Compound  Symmetry  System  Theory  Remark  Result  measured
SbBAs2  P-3m1  -  PBE+D2  -  density of electronic states g(E) within roughly 0.2 eV on either side of the Fermi level 0.365 states/eV per atom  -
wurtzite AlP  P63mc  -  LDA  without LO-TO splitting  highest phonon wavenumber at q = 0 (without LO–TO splitting) 438 1/cm  -
4H-Ge  -  -  LDA  -  V/N 21.8 Å^3/atom  Ge (Fd-3m): volume = 22.63 Å³/atom (diffraction)
VSrF7  P21/m  -  r²SCAN  -  net magnetic moment μ 0.00 Bohr magnetons per atom  -
ordered Sn0.1Ge0.7Si0.2  R3m  -  PET-MAD-S 1.6 (machine-learned potential)  without LO-TO splitting  highest phonon wavenumber at q = 0 (without LO–TO splitting) 453 1/cm  -
Ba2SrTi3O9  P3m1  +1% uniaxial strain along [1-100]  PBE  -  V/N 13.2 Å^3/atom  -
CrNbP8  C2  at the lattice parameters of VCrP8  AM05  -  calculated band gap Eg 0.00 eV  -
Pb3Ge13  P3m1  +2.25% shear strain between [1-100] and [0001]  PBE+SOC  -  calculated band gap Eg 0.00 eV  -